DFT results

[HSE06] barium nickel phosphide (BaNi2P2) [I4/mmm, no. 139], +3.6% biaxial strain in the (001) plane (remark: without LO-TO splitting): highest-frequency Γ mode without LO–TO splitting = 316 1/cm
[r2SCAN] barium strontium oxide (Ba3Sr4O7) [Immm, no. 71]: E_f = -2.85 eV/atom
[r²SCAN+SOC] InGa2Al3Sb6 [P3m1]: V/N = 30.2 Å3/atom
[HSE06] Pb4CdSTe4 [R-3m], +3% uniaxial strain along [1-100] (remark: without LO-TO splitting): highest-frequency Γ mode without LO–TO splitting = 190 1/cm
[r²SCAN+SOC] intermetallic YZrIr2Al [I-4m2, no. 119], +2.4% uniaxial strain along [001]: V/N = 20.0 Å3/atom
[r2SCAN] intermetallic MoW2Mn6Pt3 [C2/m, no. 12] (remark: doubtful: it includes the strain energy of another functional's geometry): energy of mixing ΔE_mix (reference states: MoMn2Pt and WMn2Pt, both in space group P4/mmm) = 0.778 meV per atom
[PBEsol+D3(BJ)] lithium thallium gallium telluride (Li2TlGaTe4) [I-4, no. 82], +2% uniaxial strain along [001]: E_strain = 0.704 meV per atom, σ_uniaxial (tensile > 0) = 0.401 GPa
[PBEsol] Ag2Zr2Zn [I4/mmm]: V/N = 18.0 Å3/atom
[PET-OMAD-S (machine-learned potential)] Mg2PbS3 [P-3m1], +2% biaxial strain in the (0001) plane, other dimensions held: E_strain = 7.393 meV per atom, mean in-plane stress σ∥ (positive = tensile) = 2.829 GPa
[r2SCAN] silver copper aluminum sulfide (AgCuAl2S4) [I-42m, no. 121]: V/N = 19.7 Å3/atom
[r²SCAN+D3(BJ)] InNa2SbI6 [R3, no. 146]: V/N = 39.9 Å3/atom
[GFN1-xTB (tight binding)] Al4In2P5As [P3m1, no. 156]: elastic constant C44 = 22.78 GPa, Poisson's ratio νH in the Hill approximation = 0.320, empirical Vickers hardness estimate = 4.186 GPa, isotropic aggregate VP = 5.551 km s⁻¹, transverse elastic wave velocity in the polycrystal = 2.854 km s⁻¹, elastic Debye temperature θD = 334.3 K
[r2SCAN] MAX-phase niobium gallium carbide, -0.75% biaxial strain in the (0001) plane: DOS within ~0.2 eV of EF = 0.406 states/eV per atom, E_strain = 1.341 meV per atom, mean in-plane stress σ∥ (positive = tensile) = -2.179 GPa
[r²SCAN+rVV10] SrIrFeB2 [I-4m2]: magnetic moment = 0.22 μ_B/atom
[PBEsol] calcium aluminum telluride (Ca3Al2Te6) [R3, no. 146], -3% biaxial strain in the (0001) plane, other dimensions held (remark: doubtful): static εr = 13.4
[HSE06] MgLaAgAu [R3m] (remark: doubtful: it includes the strain energy of another functional's geometry): E_f = -0.54 eV/atom
[PBEsol] Ruddlesden–Popper Ti2Sr3O7, +0.8% biaxial strain in the (001) plane: lowest optical phonon frequency at Γ (imaginary shown as negative) = 37.44 1/cm, mean electronic dielectric constant ε∞ = 5.422, n_avg (long-wavelength limit, mean over directions) = 2.329, birefringence (ne − no) = -0.045; vs experiment: unstrained Ti2Sr3O7 (I4/mmm): electronic permittivity 4.7 (powder, infrared reflectivity fit)
[SCAN] W3Nb3Ge2Si [P-62m, no. 189]: DOS within ~0.2 eV of EF = 0.324 states/eV per atom
[HISS] SnHgCu2TeSe3 [Cm, no. 8]: CBM effective mass = 0.08 m0
[HSE06] intermetallic BaPtZn2Sn [I4mm, no. 107]: E_f = -0.56 eV/atom
[HSE06] GaPOTeSe2 [P1, no. 1]: V/N = 26.5 Å3/atom
[r²SCAN+D3(BJ)] GaBNAs [P-6m2, no. 187], -1% biaxial strain in the (0001) plane: calculated band-gap energy = 0.30 eV
[PBEsol] intermetallic V6AlSn [Amm2, no. 38]: V/N = 14.2 Å3/atom
[HSE06] K2FeGeTe4 [I-42m] (remark: doubtful: the cell isn't fully relaxed): hole effective mass mh* harmonically averaged over directions = 0.344 m0, maximum spin magnetic moment on a single atom = 3.575 μ_B